{"compound": "ScAgCuGa", "space_group": "#216", "method": "HSE06", "calculated band gap [eV]": 0.00}
{"compound": "CoGeN2", "space_group": "#194", "method": "HSE06", "calculated band gap [eV]": 0.00}
{"compound": "B3As2Bi", "space_group": "P3m1", "method": "r²SCAN", "calculated band gap [eV]": 0.37}
{"compound": "WAs2", "space_group": "#12", "method": "SCAN", "calculated band gap [eV]": 0.00}
{"compound": "GaP", "space_group": "#205", "system": "lattice fixed to that of GaAs", "method": "optB88-vdW", "calculated band gap [eV]": 0.00, "observed": "unstrained GaP (phase not stated): band gap 2.25 eV (298 K, from conductivity slope or optical absorption edge, not stated which)"}
{"compound": "CsLi2LaI6", "space_group": "R3", "method": "GGA-PBEsol", "calculated band gap [eV]": 2.88}
{"compound": "CaYCo2Ge2", "space_group": "#164", "method": "HSEsol", "calculated band gap [eV]": 0.00}
{"compound": "RbAgZnO2", "space_group": "#107", "system": "lattice fixed to that of RbKZnO2", "method": "GGA-PBEsol", "calculated band gap [eV]": 0.18}
{"compound": "SnPtS2TeSe", "space_group": "#12", "system": "-2.4% [010] uniaxial strain", "method": "HSE06+D3(BJ)", "calculated band gap [eV]": 1.12}
{"compound": "chalcopyrite CuGaS2", "system": "+0.75% biaxial strain parallel to (001)", "method": "MS-PBEl", "calculated band gap [eV]": 0.97, "observed": "unstrained CuGaS2 (chalcopyrite, I-42d): band gap 2.43 eV (300 K)"}
{"compound": "BiSbSeTe2", "space_group": "#10", "system": "+1.5% strain along [010], no Poisson relaxation", "method": "rVV10", "calculated band gap [eV]": 0.00}
{"compound": "MgTe", "space_group": "#166", "system": "-2% [11-20] uniaxial strain", "method": "HSE06+D3", "calculated band gap [eV]": 2.83, "observed": "unstrained MgTe (phase not stated): band gap 3.49 eV"}
{"compound": "YCu4Zn2", "space_group": "I4/mmm", "system": "+0.75% biaxial strain in the (001) plane", "method": "MS0", "calculated band gap [eV]": 0.00}
{"compound": "PbCdSTe", "space_group": "Cm", "system": "on the lattice of PbGeSTe", "method": "HSE06", "remark": "doubtful: the k-points may have missed a band edge, or a crossing of bands", "calculated band gap [eV]": 0.47}
{"compound": "Zr2VTiSi4", "space_group": "#6", "method": "PBEsol+DMFT", "calculated band gap [eV]": 0.00}
{"compound": "KTlTeSe4", "space_group": "#8", "system": "+0.8% biaxial strain parallel to (001)", "method": "HSE06", "calculated band gap [eV]": 1.36}
{"compound": "HgAg2I4", "space_group": "#121", "method": "DD-r²SCANH", "calculated band gap [eV]": 2.81, "observed": "HgAg2I4 (I-4): band gap 2.45 eV (nanostructure, diffuse reflectance)"}
{"compound": "NaHSe", "space_group": "#5", "system": "lattice fixed to that of NaHS", "method": "GGA-PBEsol", "calculated band gap [eV]": 2.39}
{"compound": "Ba3Y4O9", "space_group": "#146", "method": "evGW@r²SCAN", "calculated band gap [eV]": 5.15, "observed": "band gap 5.59 eV (powder, diffuse reflectance)"}
{"compound": "1T-HfSe2", "space_group": "P-3m1", "system": "-2.4% uniaxial strain along [11-20], other dimensions held", "method": "HSE06+D3(BJ)", "calculated band gap [eV]": 0.54, "observed": "HfSe2 (P-3m1): band gap 1.13 eV (n-type)"}
{"compound": "FeCo4Mn", "space_group": "#156", "method": "HSE06", "calculated band gap [eV]": 0.00}
{"compound": "Sc2Ru3Ir", "space_group": "#166", "system": "lattice fixed to that of Sc2Fe3Ir", "method": "HSE06", "calculated band gap [eV]": 0.00}
{"compound": "TiHfSSe3", "space_group": "#156", "system": "under 1 GPa", "method": "HSE06", "remark": "doubtful", "calculated band gap [eV]": 0.38}
{"compound": "Mg2Zn2STe3", "space_group": "#25", "method": "PBEsol0+SOC", "calculated band gap [eV]": 2.53}